First-principles data

HSEsol run on cubic double perovskite Sr2MnWO6 (Fm-3m) finished: net magnetic moment μ = 0.50 μB per atom
PBE run on MnNi₂Sb (P4₂/mmc, no. 131) (remark: not the ground state) finished: net magnetic moment μ = 1.05 μB per atom [observed: MnNi2Sb (L21, Fm-3m): saturation moment per atom 0.88 μB (spontaneous magnetisation at 4.2 or 5 K)]
LDA run on Cu₂CoSnSe₄ (Fmm2, no. 42), external pressure of 4.5 GPa finished: net magnetic moment μ = 0.00 μB per atom
PBE run on Mn₂NiHgAl₄ (Pmmm, no. 47), keeping the Mn₂NiZnAl₄ lattice finished: net magnetic moment μ = 0.48 μB per atom
PBE run on CoNi₂Cu (P2/m, no. 10), under biaxial strain of -2.4% in the (010) plane finished: net magnetic moment μ = 0.66 μB per atom
PBE+U run on Eu₂Ni₅C₃ (P4/mbm, no. 127) finished: net magnetic moment μ = 1.39 μB per atom
r²SCAN run on LiV2O4 (P21/m), -4.5% uniaxial strain along [001] finished: net magnetic moment μ = 0.43 μB per atom
r²SCAN run on Ni₂HfTiO₆ (R3, no. 146), under biaxial strain of -1.6% in the (0001) plane finished: net magnetic moment μ = 0.40 μB per atom
SCAN run on TiTaO4 (P-421m), -2.25% biaxial strain in the (001) plane finished: net magnetic moment μ = 0.17 μB per atom
PBEsol run on Fe₃Co₅ (Pmm2, no. 25), (010) in-plane biaxial strain of +1.6%, no out-of-plane cell relaxation (remark: doubtful) finished: net magnetic moment μ = 1.02 μB per atom
r2SCAN+rVV10 run on Eu₂SSe (R3̄m, no. 166) finished: net magnetic moment μ = 3.50 μB per atom
PW91 run on RhCo (P3̄m1, no. 164) finished: net magnetic moment μ = 0.88 μB per atom
PBE run on Fe₂Co₂Pd₃ (I4mm, no. 107) finished: net magnetic moment μ = 1.46 μB per atom
PW91 run on LiFeS₂ (C2/m, no. 12) finished: net magnetic moment μ = 0.00 μB per atom
PBEsol run on FeCoPtNi (Pmm2, no. 25), +1.6% strain along the [010] axis, no transverse cell relaxation finished: net magnetic moment μ = 1.37 μB per atom [observed: unstrained Fe0.25Co0.25Ni0.25Pt0.25 (alloy, Fm-3m): saturation moment per atom 1.464 μB (magnetization isotherm at 50 K)]
r²SCAN run on Fe2PtCo (Pmmm), on the lattice of Fe2PtPd finished: net magnetic moment μ = 2.06 μB per atom